Task: estimate the r2SCAN+D3(BJ) result for ZrSe2O6 (P-3m1) (-1.5% biaxial strain in the (0001) plane).
Answer: computed lowest direct band-gap energy E_dir 4.466 eV

Q: What does DFT-HSE06 give for BaZnCd6 (P4/mmm) (+2% biaxial strain in the (110) plane, other dimensions held)?
A: The computed bandgap is 0.00 eV.

Q: What does r2SCAN-L give for carbon dioxide-III (+2.4% [100] uniaxial strain)?
A: The directional harmonic mean hole mass ⟨1/mh*⟩⁻¹ is 3.527 m₀.

Q: What does r2SCAN+D3(BJ) give for TiZr2S5Se (No. 8) ((001) in-plane biaxial strain of -2.25%)?
A: The mean atomic volume is 21.3 A^3/atom.

Task: estimate the DFT-PBEsol result for Cu4ZrS4 (No. 121).
Answer: formation energy from the elements -0.62 eV atom⁻¹

Task: estimate the DFT-r2SCAN result for TaRhCo2 (No. 123) ((100) in-plane biaxial strain of -2%).
Answer: electronic density of states near the Fermi level (within about 0.2 eV) 0.688 states/eV per atom, mean Fermi velocity ⟨vF⟩ 3.420 10⁵ m/s, strain energy per atom 14.62 meV atom⁻¹ and mean in-plane stress σ∥ (positive = tensile) -9.246 GPa

Q: What does PET-OMat-S (machine-learned potential) give for Pb4Sn3Te7 (No. 160) ((0001) in-plane biaxial strain of -2.4%)?
A: The mean atomic volume is 33.7 A^3/atom.

Task: estimate the DFT-r2SCAN result for TiRu2RhAl2 (No. 99).
Answer: crystal density 8.220 g/cm³, mean NN distance 2.586 Å, a 3.024 Å, c-axis lattice parameter 8.988 Å and ⟨d⟩ from the Ti site to its 14 NNs 2.801 Å

Task: estimate the SevenNet-0 (machine-learned potential) result for Ba2BiNbO6 (No. 2).
Answer: compression modulus 123 GPa

Q: What does DFT-HSE06 give for DyCuOSe (No. 129)?
A: The magnetic moment is 1.25 μ_B/atom.

Q: What does r2SCAN+D4 give for NiAs-type barium monoxide (No. 194) ((10-10) in-plane biaxial strain of -1%) (remark: doubtful)?
A: The electron band mass is 0.56 m₀.
In the lab, unstrained BaO (phase not stated) shows an electron mass of 0.86 m_e (500 to 700 K, polaron, Hall mobility).

Task: estimate the OFR2 result for NiSc (Pm-3m).
Answer: mean atomic volume 15.4 A^3/atom
Measurements on it find a volume of 15.94 Å³/atom (diffraction).

Q: What does DFT-PBEsol give for vanadium mononitride (No. 139) (using the MnN cell parameters)?
A: The electronic density of states near the Fermi level (within about 0.4 eV) is 0.834 states/eV per atom.

Task: estimate the r2SCAN+D3(BJ)-ATM result for Si2H8NO2P (P21/c).
Answer: formation energy from the elements -0.52 eV atom⁻¹

Task: estimate the DFT-HSE06 result for TaIr2Co (No. 40).
Answer: electronic density of states near the Fermi level (within about 0.2 eV) 0.350 states/eV per atom, Hill-averaged shear modulus GH 181.8 GPa, Hill-averaged Young's modulus 461.2 GPa, Poisson's ratio (Voigt–Reuss–Hill average) 0.269, polycrystalline longitudinal sound velocity 5.527 km/s and transverse acoustic velocity vT in polycrystalline form 3.109 km/s

Task: estimate the r2SCAN+SOC result for Hf2CrMn (No. 225).
Answer: electronic density of states near the Fermi level (within about 0.2 eV) 0.648 states/eV per atom, largest local magnetic moment (spin contribution) 2.698 μ_B and highest atom-resolved orbital moment mL in absolute value 0.092 μ_B

Task: estimate the AM05 result for SrCa2YTe4 (P2/m) (remark: doubtful: it includes the strain energy of another functional's geometry).
Answer: formation energy from the elements -1.54 eV atom⁻¹

Task: estimate the PET-OMat-S (machine-learned potential) result for AgAl3Bi2Se2 (No. 115) (P = 1 GPa).
Answer: mean atomic volume 28.7 A^3/atom

Q: What does DD-r2SCANH give for ordered GaTa0.25Nb0.75O4 (No. 5)?
A: The computed lowest direct band-gap energy E_dir is 5.546 eV.

Task: estimate the DFT-HSE06 result for LiZrNiIn (No. 93).
Answer: electronic density of states near the Fermi level (within about 0.4 eV) 0.370 states/eV per atom

Task: estimate the DFT (LDA) result for IrPTe (No. 14).
Answer: computed lowest direct band-gap energy E_dir 0.963 eV

Task: estimate the MACE-MPA-0 (machine-learned potential) result for Nb2CrAg (P4/mmm).
Answer: formation energy from the elements 0.17 eV atom⁻¹

Q: What does DFT-PBEsol give for rhombohedral nickel carbide?
A: The mean atomic volume is 9.5 A^3/atom.

Q: What does DFT-PBEsol give for AuCu2Al (F-43m)?
A: The electronic density of states near the Fermi level (within about 0.2 eV) is 0.260 states/eV per atom, the mean Fermi velocity ⟨vF⟩ is 12.29 10⁵ m/s and the total-energy difference E − E_P4/mmm is 10.87 meV atom⁻¹.